PBEsol gives Ca4Zn4As3PH4 (space group Cm) a volume of 17.1 Å³ per atom. PBEsol gives Ta5NbS8 (space group Pm) a volume of 18.7 Å³ per atom. PBEsol gives Cs2SrCdAs2 (space group P-4m2) a volume of 34.5 Å³ per atom. PBEsol predicts that MgZrNi2Bi2 (space group I-42d) has a volume of 19.7 Å³ per atom. r2SCAN gives Hf2GaSi2 (space group C2/m) a volume of 16.7 Å³ per atom. PBEsol predicts that Co5Ni4CuAg2 (space group Cm) has a volume of 11.6 Å³ per atom. LDA predicts that In2Al2PAs3 (space group Cmm2) has a volume of 24.0 Å³ per atom. PBEsol predicts that Mo3Pt5 (space group Cmmm) has a volume of 15.0 Å³ per atom. PBEsol gives L21 MnRu2Sn (remark: not the ground state) a volume of 14.5 Å³ per atom. PBEsol gives IrB (space group Pnma) a volume of 11.1 Å³ per atom. r2SCAN gives NaLiPbGeCl6 (space group R3) a volume of 26.9 Å³ per atom. r²SCAN+D3(BJ) predicts that Ba6RuOsN6O (space group R3) (remark: doubtful: the cell isn't fully relaxed) has a volume of 21.4 Å³ per atom. PBEsol gives Au2Cu3 (space group Immm) a volume of 13.7 Å³ per atom. PBEsol gives Pd6AuZn2 (space group Fmmm) a volume of 14.5 Å³ per atom. PBEsol predicts that BaCaIrGa (space group R3m) has a volume of 31.3 Å³ per atom. PBEsol gives CdO (space group P63/m) a volume of 19.7 Å³ per atom. Experimentally, CdO (Fm-3m) has a volume of 12.94 Å³/atom (diffraction).